- Pd₂Cu₇ (No. 162), (112̄0) facet, t_film = 6.8 Å: HISS computed E_g 0.00 eV
- PdCuGa (No. 107): BEEF-vdW computed E_g 0.00 eV
- Mg2HfTiP4 (P-1): GGA-PBEsol computed E_g 0.00 eV
- U₂Ni₂Sn (No. 127): HISS computed E_g 0.00 eV; vs experiment: band gap 0 eV (a metal, no gap)